DFT results

vdW-DF-cx gives rocksalt TaC a cell volume per atom of 11.0 A^3/atom. Measurements on it find a volume of 11.04 Å³/atom (diffraction). DFT-LDA gives defect chalcopyrite Al2HgSe4 a cell volume per atom of 24.4 A^3/atom. As measured, it has a volume of 24.99 Å³/atom (diffraction). DFT (r2SCAN) gives orthorhombic GeSiO4 (No. 65) a cell volume per atom of 8.5 A^3/atom. DFT-LDA predicts that Pt (Fm-3m) (at 2.5 GPa) has a cell volume per atom of 14.6 A^3/atom. When Pt (Fm-3m) at ambient pressure is measured, the volume is 15.09 Å³/atom (diffraction).